| Compound | Space group | Case | lab value | Theory | Remark | Calculated energy band gap [eV] |
|---|---|---|---|---|---|---|
| RhPt₅ | P2/m | - | - | HISS | - | 0.00 |
| BaPd₂P₄ | I4/mmm | - | - | HSE06 | - | 0.00 |
| Sr2AuAs | Fm-3m | - | - | r²SCAN0 | - | 1.54 |
| WNbS₂TeSe | Pm | - | - | HISS+SOC | - | 0.00 |
| ZrW₂S₅Se | Cm | (001) biaxial strain, ε = +2.25% | - | r²SCAN+rVV10 | - | 0.00 |
| VIr₂Zn | P4/mmm | (001) biaxial strain, ε = +2% | - | OFR2 | - | 0.00 |
| BaAgBiTe₃ | P2₁/m | at the lattice parameters of BaAgBiSe₃ | - | PBEsol+D3(BJ) | - | 0.90 |
| L21 TaNi₂Al | - | (001) biaxial strain, ε = +0.5% | unstrained TaNi2Al (Heusler, Fm-3m): band gap = 0 eV (a metal, no gap) | HSE06 | - | 0.00 |
| AgCu2Sn | Amm2 | - | - | AM05 | - | 0.00 |
| Zn₂Cd₃S₂Te₃ | Imm2 | - | - | HSE06 | - | 1.40 |
| TiRu₆Rh | Fm-3m | - | - | HISS | - | 0.00 |
| Sn₃GeO₈ | P-4m2 | at a pressure of 2.5 GPa | - | GGA-PBEsol | - | 1.08 |
| Al₃AsSb₂ | Pmm2 | - | - | r²SCAN | - | 1.01 |
| Li3TaO4 | I-42m | - | Li3TaO4 (alloy, Fm-3m): band gap = 4.65 eV | HSE06 | - | 6.96 |
| Zr₄MgSn | I422 | at the lattice parameters of Zr₄AlSn | - | HSE06 | - | 0.00 |
| AgAu₂TeSe₃Cl | Cm | - | - | vdW-DF-cx | - | 0.76 |
| InGa₃P₃Sb | P3m1 | - | - | GGA-PBEsol | - | 0.00 |
| ScAlCO | P6₃mc | uniaxial [1-100] strain of -1.6% | - | GGA-PBEsol | - | 1.05 |
| Ga₂Se₃ | I4₁md | - | Ga2Se3 (β, Cc): band gap = 2.04 eV (77 K, indirect, electroabsorption) | evGW0@r²SCAN | - | 3.34 |
| NbPtGe | P6₃mc | at the lattice parameters of ZrPtGe | unstrained NbPtGe (Pnma): band gap = 0 eV (metallic, no gap) | HSE06 | - | 0.00 |
| BiSb₃STe₅ | Pm | uniaxial [001] strain of +2.4% | - | HISS+SOC | - | 0.18 |
| Al2AgCu5 | P4/mmm | - | - | HISS+SOC | - | 0.00 |
| La2SeSO6Cl2 | Pm | - | - | HSE06 | - | 5.59 |
| CsBiN | C2/m | - | - | HSE06 | doubtful: it relaxed to a cell whose proportions differ from the given one's by over 8% | 0.00 |